We ran HSE06 on Pb_Ga in Ag3Al4GaLa2 [P-4m2] (substituted fraction x = 1/4) and found that its DOS near EF (about ±0.4 eV) is 0.365 states/eV per atom.
When Al_Sn (5-fold site) in Rh4SbSn3Sr2 [C222] (substituted fraction x = 1/9) is calculated with LDA, the DOS near EF (about ±0.4 eV) is 0.560 states/eV per atom.
We ran PBEsol on Sb_As (site 2 of 2) in As4Sc5Se [C2/m] (substituted fraction x = 1/12) and found that its DOS near EF (about ±0.4 eV) is 0.237 states/eV per atom.
We ran HSE06 on CNTa2 [P-3m1] and found that its DOS near EF (about ±0.4 eV) is 0.334 states/eV per atom.
We ran r²SCAN+SOC on Vac_Sc (q = 0) (site 2 of 3) in BiSc5Se4 [Immm] (30-atom supercell) and found that its DOS near EF (about ±0.4 eV) is 0.512 states/eV per atom.
We ran HSE06 on AgAu6Mg [P-6m2] and found that its DOS near EF (about ±0.4 eV) is 0.254 states/eV per atom.
We ran r2SCAN on Zn_Ag in AgCr2S4 [I4_1/amd] (substituted fraction x = 1/4) and found that its DOS near EF (about ±0.4 eV) is 0.354 states/eV per atom, its spin polarization near the Fermi level is 65.57 %, its M_tot per cell is 21.24 μB and its max. atomic spin moment ms is 2.846 μB.
We ran r²SCAN+SOC on Vac_Zr (q = 0) (17-fold site) in CSn3Zr5 [P6_3/mcm] (36-atom supercell) (remark: doubtful: the average over energy may be far from the value at the Fermi level itself, and can even change the other way) and found that its DOS near EF (about ±0.4 eV) is 0.543 states/eV per atom.
We ran HSE06 on a neutral C vacancy in Mo5Ge3C [P63/mcm] (36-atom cell) and found that its DOS near EF (about ±0.4 eV) is 0.603 states/eV per atom.
When AsIn3NSb [Cm] is calculated with r²SCAN+D3(BJ), the DOS near EF (about ±0.4 eV) is 0.106 states/eV per atom.
We ran r²SCAN+D3(BJ) on A15 Nb3Sn [Pm-3n] and found that its DOS near EF (about ±0.4 eV) is 1.094 states/eV per atom.
We ran r2SCAN on AuC2Hf4S [P-6m2] and found that its DOS near EF (about ±0.4 eV) is 0.408 states/eV per atom.
When ordered Ca2IrRhAl0.5Ga0.5 [C2] is calculated with r²SCAN-L, the DOS near EF (about ±0.4 eV) is 0.466 states/eV per atom.
We ran HSE12s on Hg substituting for Al in TiCu2Al [Fm-3m] (1 in 8) and found that its DOS near EF (about ±0.4 eV) is 0.291 states/eV per atom.
We ran BEEF-vdW on Mg4Ni5Sn6 [Cm] and found that its DOS near EF (about ±0.4 eV) is 0.465 states/eV per atom.
When NiO3Y [R-3c] is calculated with SOGGA, the DOS near EF (about ±0.4 eV) is 0.305 states/eV per atom, the spin polarization near the Fermi level is -10.65 % and the max. atomic spin moment ms is 0.531 μB. When NiO3Y (monoclinic distorted perovskite, insulating state, P21/c) is measured, the ordered moment is 1.4 μB (powder, for Ni).
When Nb substituting for Al (site 2 of 3) in MoAl5 [P6322] (1 in 40) is calculated with PBEsol, the DOS near EF (about ±0.4 eV) is 0.255 states/eV per atom.
When Pt_i (q = 0) in Al3La2Pt4Si [P-4m2] (30-atom supercell) is calculated with SCAN+rVV10, the DOS near EF (about ±0.4 eV) is 0.506 states/eV per atom.
When RuTa6W5 [Immm] is calculated with PBEsol (remark: doubtful: it relaxed to a cell whose proportions differ from the given one's by over 8%), the DOS near EF (about ±0.4 eV) is 0.539 states/eV per atom.
When Al3Pt2 [P-3m1] is calculated with mBEEF, the DOS near EF (about ±0.4 eV) is 0.184 states/eV per atom.
When Vac_Mo (q = 0) (site 2 of 2) in Mo3N5Nb2 [P-6m2] (40-atom supercell) is calculated with SG4, the DOS near EF (about ±0.4 eV) is 0.419 states/eV per atom.
We ran MS0 on InRh7 [Fm-3m] and found that its DOS near EF (about ±0.4 eV) is 0.946 states/eV per atom.
We ran r²SCAN+SOC on Vac_Al (q = 0) (site 1 of 2) in Al3Pd [Pnma] (32-atom supercell) and found that its DOS near EF (about ±0.4 eV) is 0.281 states/eV per atom.
We ran BEEF-vdW on CaP4Ru6 [P-6m2] and found that its DOS near EF (about ±0.4 eV) is 0.592 states/eV per atom.
We ran HSE06 on La6Cu3Zn10In2Ga9 [P1] (middle pair) (remark: doubtful: the average over energy may be far from the value at the Fermi level itself, and can even change the other way) and found that its DOS near EF (about ±0.4 eV) is 0.305 states/eV per atom.
We ran PBEsol on Vac_Ca (q = 0) (20-fold site) in B2Ca3PdPt6 [C2/m] (36-atom supercell) and found that its DOS near EF (about ±0.4 eV) is 0.340 states/eV per atom.
We ran HSE12 on NbSi6Ti5 [Immm] and found that its DOS near EF (about ±0.4 eV) is 0.365 states/eV per atom.
We ran PBEsol on Co2PtV [P4/mmm] and found that its DOS near EF (about ±0.4 eV) is 0.924 states/eV per atom, its spin polarization near the Fermi level is -20.44 % and its max. atomic spin moment ms is 0.622 μB.
When Zr substituting for Hf in HfGe2 [C2/c] (1 in 10) is calculated with HSE06, the DOS near EF (about ±0.4 eV) is 0.237 states/eV per atom.
When a neutral Ca-on-Pt antisite (site 1 of 3) in Ca2Pt4Al3Si [P-4m2] (30-atom cell) is calculated with WC, the DOS near EF (about ±0.4 eV) is 0.469 states/eV per atom.
When P_As in As2BaCu6 [P4/mmm] (substituted fraction x = 1/8) is calculated with r2SCAN, the DOS near EF (about ±0.4 eV) is 0.275 states/eV per atom.
When InPt9Zn2 [P4/mmm] is calculated with HSE06, the DOS near EF (about ±0.4 eV) is 0.589 states/eV per atom.